MgZn2CrN4 (Pmn21) / r²SCAN / strongest infrared line 738 cm-1 / strongest infrared line's intensity 2565 km/mol / total infrared intensity 9924 km/mol / highest polar longitudinal frequency 869 cm-1
ZrOTe (P4/nmm), at 300 K / r2SCAN+rVV10 / frequency below which heat is carried (50%) 53 cm-1 / frequency below which heat is carried (90%) 369 cm-1
Ba6Nb2O11 (P1) / r²SCAN (remark: without LO-TO splitting) / highest zone-center phonon frequency 753 cm⁻¹
SnSr3S4 (Pmm2) / r2SCAN+rVV10 and r2SCAN / electron Frohlich coupling 1.77 / electron polaron binding 51 meV / electron polaron mass 0.50 m_e / hole Frohlich coupling 1.56 / hole polaron binding 45 meV / hole polaron mass 0.41 m_e
monoclinic WO3 (P21/c), at 300 K / r²SCAN / frequency below which heat is carried (50%) 80 cm-1 / frequency below which heat is carried (90%) 310 cm-1
GeSe (R-3m), at 300 K / r2SCAN+rVV10 / lattice thermal conductivity 5.5 W/(m K) / isotopically pure lattice thermal conductivity 5.6 W/(m K) / lattice thermal conductivity in 100 nm grains 3.9 W/(m K) / lattice thermal diffusivity 3.3 mm²/s / isochoric heat capacity 1.67 MJ/(m³ K) / heat capacity weighted anharmonic linewidth percent of frequency 1.6 [expt.: GeSe (Pnma): thermal conductivity = 1.8 W/(m K) (polycrystal, 300 K)]
Sc2BaSb2O (P4/mmm) / PBEsol + spin-orbit coupling / electron phonon coupling lambda 0.20 / three lowest branches share of lambda 14 % / superconducting temperature 0.00 K / superconducting temperature anisotropic 0.00 K / Sommerfeld coefficient with phonon enhancement 3.7 mJ/(K² mol of formula units) / states of both spins at Fermi level 0.22 per eV per atom
Hg2MgTe3 (Cmc21) / r2SCAN + spin-orbit coupling (remark: The undoped crystal's own electrons and holes change the coefficient by 10 μV/K or more up to 10¹⁸ per cm³ at 600 K and up to 10¹⁹ at 900 K, and the second set's often at heavier doping and lower temperature too. Those values, of which some even have their sign reversed, hang on the gap, and on giving electrons and holes the same relaxation time. r2SCAN usually makes a gap too narrow. HSE06 gives these bands a gap of 0.83 eV) / undoped Seebeck coefficient (c, 300 K) -808 μV/K / undoped Seebeck coefficient (c, 600 K) -390 μV/K / undoped Seebeck coefficient (c, 900 K) -256 μV/K
Ni2MgH3 (Cmce) / r2SCAN + spin-orbit coupling (remark: The undoped crystal's own electrons and holes change the coefficient by 10 μV/K or more up to 10²⁰ per cm³ at 300 K, up to 10²¹ at 600 K and up to 10²¹ at 900 K, and the second set's often at heavier doping and lower temperature too. Those values hang on the overlap, and on giving electrons and holes the same relaxation time. r2SCAN can close a real gap) / undoped conductivity over relaxation time (a, 300 K) 410 ×10¹⁸ per Ω m s / undoped conductivity over relaxation time (a, 600 K) 410 ×10¹⁸ per Ω m s / undoped conductivity over relaxation time (a, 900 K) 410 ×10¹⁸ per Ω m s / undoped conductivity over relaxation time (b, 300 K) 230 ×10¹⁸ per Ω m s / undoped conductivity over relaxation time (b, 600 K) 220 ×10¹⁸ per Ω m s / undoped conductivity over relaxation time (b, 900 K) 200 ×10¹⁸ per Ω m s
KNaS (Pnma), at 300 K / r²SCAN / lattice thermal conductivity 2.0 W/(m K) / isotopically pure lattice thermal conductivity 2.1 W/(m K) / lattice thermal conductivity in 100 nm grains 1.7 W/(m K) / lattice thermal diffusivity 1.3 mm²/s / isochoric heat capacity 1.58 MJ/(m³ K) / heat capacity weighted anharmonic linewidth percent of frequency 3.2
DyLiO2 (Pnma), holes / HSE06 / Seebeck coefficient at 300 K (doping 1e+18 per cm³) 781 μV/K / Seebeck coefficient at 300 K (doping 1e+19 per cm³) 582 μV/K / Seebeck coefficient at 300 K (doping 1e+20 per cm³) 386 μV/K / Seebeck coefficient at 300 K (doping 1e+21 per cm³) 199 μV/K
Cu2HgSiTe2Se2 (Fmm2), at 300 K / r2SCAN+rVV10 / lattice thermal conductivity within one 100 nm grain (a) 0.87 W/(m K) / lattice thermal conductivity within one 100 nm grain (b) 0.88 W/(m K) / lattice thermal conductivity within one 100 nm grain (c) 0.55 W/(m K)